Calculated properties

Within optB88-vdW, rock-salt HfN in Fm-3m is found to have a cell volume per atom of 11.5 Å³/atom. In experiments on it, the volume is 11.53 Å³/atom (diffraction). orthorhombic PtSi was studied in PET-OMat-S (machine-learned potential), where its cell volume per atom equals 15.3 Å³/atom. When it is measured, the volume is 14.79 Å³/atom (diffraction). Within r2SCAN, ZnCuO2 in R3m is found to have a cell volume per atom of 11.5 Å³/atom. Within MACE-MPA-0 (machine-learned potential), AlGa5P6 in P3m1 (uniaxially strained by +1% along [1-100]) is found to have a cell volume per atom of 21.1 Å³/atom. cubic perovskite SnSrO3 was studied in LDA, where its cell volume per atom equals 13.1 Å³/atom. Experiment gives SnSrO3 (Pnma) a volume of 13.07 Å³/atom (diffraction). Zn3Hg3SeTe5 in P3m1 (+1% isotropic strain within the (0001) plane) was studied in PBEsol, where its cell volume per atom equals 30.5 Å³/atom. ordered AlAs0.25Sb0.75 in Cm (+1.5% isotropic strain within the (010) plane) was studied in PBE, where its cell volume per atom equals 29.4 Å³/atom. ThRu2Sn2 in I4/mmm was studied in AM05, where its cell volume per atom equals 21.0 Å³/atom.